Computed values

When orthorhombic Fe3ReGe8 [No. 21] is calculated with optB88-vdW, the electronic density of states near the Fermi level (within about 0.4 eV) is 0.502 states/eV per atom, the spin polarization near the Fermi level is -22.21 % and the maximum local spin moment is 1.549 μ_B. When trigonal GaB5N5Sb [No. 156] is calculated with DFT-LDA (remark: doubtful: it includes the strain energy of another functional's geometry), the ΔEf is -0.30 eV/atom. We ran r²SCAN on monoclinic WTaN2 [No. 8] (+1.6% biaxial strain in the (001) plane) and found that its a-axis length is 17.16 Å, its unit cell dimension b is 3.160 Å, its unit-cell edge length c is 5.534 Å, its ρ is 13.05 g/cm^3, its mean nearest-neighbor separation is 2.022 Å and its minimum first-shell distance around Ta is 2.009 Å. When AlB5N6 [P-62m] (+3% uniaxial strain along [1-100], other dimensions held) is calculated with PET-MAD-S 1.6+D3(BJ) (machine-learned potential), the E_strained − E_unstrained is 19.60 meV/atom and the axial stress under uniaxial loading (tensile positive) is 21.44 GPa. We ran PET-MAD-S 1.6+D3(BJ) (machine-learned potential) on Ca4ZnO5 [I4/mmm] and found that its volume is 12.9 A^3/atom. We ran DFT-LDA on rhombohedral ordered Cd0.5Zn0.5Se0.5Te0.5 [No. 160] (+1.2% biaxial strain in the (10-10) plane) and found that its E_strained − E_unstrained is 2.035 meV/atom and its half-trace of the in-plane stress tensor (compression negative) is 1.013 GPa. When a sheet of MnFePBr is calculated with rSCAN, the calculated band gap is 0.00 eV. When Ta2NbWO8 [Imm2] (+1.6% biaxial strain in the (001) plane, other dimensions held) is calculated with GGA-PBEsol (remark: doubtful: the cells may differ in a second way, such as a distortion that only some of them made, so their differences needn't come from the stated change), the electronic density of states near the Fermi level (within about 0.4 eV) is 0.424 states/eV per atom, the E_strained − E_unstrained is 14.31 meV/atom and the half-trace of the in-plane stress tensor (compression negative) is 9.193 GPa. We ran GGA-PBE on tetragonal ordered Sc0.5In0.5N [No. 123] (-0.75% uniaxial strain along [001]) and found that its E_strained − E_unstrained is 0.492 meV/atom and its axial stress under uniaxial loading (tensile positive) is -1.614 GPa. We ran vdW-DF-cx on TaNb4CrN6 [P3m1] (+1.6% uniaxial strain along [11-20]) and found that its calculated band gap is 0.00 eV. We ran rev-vdW-DF2 on hexagonal MoNbSe4 [No. 187] (+0.75% biaxial strain in the (0001) plane) and found that its volume is 21.5 A^3/atom. When beta-brass (ZnCu) (-3.6% biaxial strain in the (110) plane) is calculated with r²SCAN, the volume is 11.9 A^3/atom. As measured, unstrained ZnCu (Pm-3m) has a volume of 12.77 Å³/atom (diffraction). When cubic PtIr [No. 221] is calculated with GGA-PBEsol, the volume is 14.9 A^3/atom. We ran GGA-PBEsol on CoPb2TeO6 [Fm-3m] (remark: not the ground state) and found that its net magnetization is 0.30 μ_B/atom. We ran GFN1-xTB (tight binding) on alpha-gallium sesquioxide (+0.8% biaxial strain in the (0001) plane) and found that its E_strained − E_unstrained is 1.204 meV/atom and its half-trace of the in-plane stress tensor (compression negative) is 2.293 GPa. When ZrI4 [P2/c] (-1.2% uniaxial strain along [100]) is calculated with HSE, the calculated minimum vertical band gap is 2.606 eV. When half-Heusler SnAuMg (+2.4% uniaxial strain along [110]) is calculated with PBE+D3, the volume is 23.0 A^3/atom. When unstrained SnAuMg (F-43m) is measured, the volume is 21.95 Å³/atom (diffraction). When hexagonal ScB2N3 [No. 193] is calculated with DFT-LDA, the calculated minimum vertical band gap is 1.194 eV. We ran PBE+D3(BJ) on hexagonal ordered In0.5Ga0.5Se0.5Te0.5 [No. 187] and found that its a-axis length is 4.047 Å, its unit-cell edge length c is 16.68 Å, its ρ is 5.490 g/cm^3, its mean nearest-neighbor separation is 2.646 Å, its minimum first-shell distance around Se is 2.561 Å and its maximum first-shell Se–neighbour separation r_max is 2.561 Å. When a sheet of BiInSeTe2 is calculated with r²SCAN (remark: doubtful), the electron affinity χ is 4.88 eV. When A-type lutetium sesquioxide [No. 164] is calculated with PET-OMat-S (machine-learned potential), the K0 is 158 GPa. Experimentally, Lu2O3 (Ia-3) has a bulk modulus of 139 GPa (293 K). We ran MACE-MPA-0 (machine-learned potential) on monoclinic VNbTaN3 [No. 6] and found that its volume is 10.3 A^3/atom. When GeSi5 [C2/m] (+2.4% biaxial strain in the (100) plane) is calculated with Tersoff (force field), the E_strained − E_unstrained is 12.55 meV/atom and the half-trace of the in-plane stress tensor (compression negative) is 3.980 GPa. When rhombohedral ordered In0.5GaAl0.5O3 [No. 146] (R3 order with 42% unlike pairs) is calculated with MACE-MPA-0 (machine-learned potential), the volume is 10.4 A^3/atom.